Calculated properties

N (C222_1), P = 3 GPa | rVV10 | theoretical band gap: 6.4 eV; vs expt.: N2 (Pa-3): optical gap = 8.5 eV (film, 6 K, VUV absorption)
RbK4AuP2 (R-3m) | PBEsol | theoretical band gap: 1.1 eV
InAuAs2 (P2/m) | HSE03 | theoretical band gap: 0.0 eV
chalcopyrite AgGaS2 (I-42d) | MS-B86bl | theoretical band gap: 1.4 eV; vs expt.: band gap = 2.73 eV (direct)
ScZr4In (Cmmm) | HSEsol | theoretical band gap: 0.0 eV
rhombohedral InSe, +3% [1-100] uniaxial strain | rev-vdW-DF2 (remark: doubtful: the gap is so narrow that the bands may be crossed or inverted) | theoretical band gap: 0.0 eV; vs expt.: unstrained InSe (rhombohedral, R3m): band gap = 1.32 eV (indirect)
MgGeZn2S4 (Pmm2) | r2SCAN+rVV10 | theoretical band gap: 1.5 eV
MgAuCuGa (F-43m) | HSE12s | theoretical band gap: 0.0 eV
TaGe2 (P6222), +1.5% shear strain between [0001] and [1-100] | r2SCAN | theoretical band gap: 0.0 eV; vs expt.: unstrained TaGe2 (C40, P6222): band gap = 0 eV (a metal, no gap)
Cs2Li2Cd2Te3Se (C2) | optB88-vdW | theoretical band gap: 1.4 eV
Pb4SSe2Te (P4/mmm), -0.5% biaxial strain in the (001) plane | PBEsol | theoretical band gap: 0.0 eV
GaAl3N4 (P-43m), +1.5% (001) biaxial strain | LAK | theoretical band gap: 4.2 eV; vs expt.: Al0.75Ga0.25N (alloy, wurtzite, P63mc): band gap = 5.25 eV (film, 300 K, deep-UV photoluminescence)
Sn2GeSi (Pmm2), -2.25% uniaxial strain along [010] | HSE06 | theoretical band gap: 0.0 eV
TaTi2W3 (Amm2) | WC | theoretical band gap: 0.0 eV
NiGaP (F-43m) | HSE06 | theoretical band gap: 0.0 eV
Ag3As11 (Cm), +1% (001) biaxial strain | PBEsol | theoretical band gap: 0.3 eV
Cu3Au-type Pt3Pb | LAK | theoretical band gap: 0.0 eV
Y5SbP4 (Immm), +4.5% [010]/[001] shear strain | HSE06 | theoretical band gap: 0.0 eV
K2MnF2Cl4 (I4/mmm) | r2SCAN | theoretical band gap: 1.3 eV
AgF2 (P21/c), +1% biaxial strain in the (001) plane | r2SCAN | theoretical band gap: 0.0 eV; vs expt.: unstrained AgF2 (alpha-AgF2, Pbca): band gap = 2.2 eV (ceramic, spectroscopic ellipsometry)
ZnHgS2 (I-42d) | optB88-vdW | theoretical band gap: 0.4 eV
SrMgZn2H4F4 (Cmmm) | optB86b-vdW | theoretical band gap: 3.1 eV
beta-GaS (P63/mmc) | DD-PBE0 | theoretical band gap: 2.6 eV; vs expt.: band gap = 2.53 eV (beta polytype, hexagonal, 300 K, photomodulated reflectance)
CaIn2SnO6 (R3), (10-10) biaxial strain, ε∥ = +1.5%, ε⊥ = 0 | HISS | theoretical band gap: 4.1 eV
Li4Sr3SnGeN6 (Cm) | DD-r2SCANH | theoretical band gap: 3.6 eV
Zr2SnPtS8 (P3m1), in the Zr2SnPtSe8 lattice | HSE06+D3(BJ) | theoretical band gap: 1.5 eV
NbCoSi (F-43m), +4.5% [111] uniaxial strain | HSE06 | theoretical band gap: 1.5 eV
WMoPtNi (Pmmm) | WC | theoretical band gap: 0.0 eV
Ba2BiBr (C2/m) | LDA | theoretical band gap: 0.8 eV
BaLu3 (P4/mmm), in the BaLa3 lattice | HSE06 | theoretical band gap: 0.0 eV
HgHfCl6 (R-3), +3% [0001] uniaxial strain | HSE06 | theoretical band gap: 3.3 eV
Be3N2 (P6_3/mmc), +1.2% (0001) biaxial strain | RS-DDH | theoretical band gap: 5.3 eV; vs expt.: Be3N2 (Ia-3): band gap = 3.8 eV (film, ellipsometry)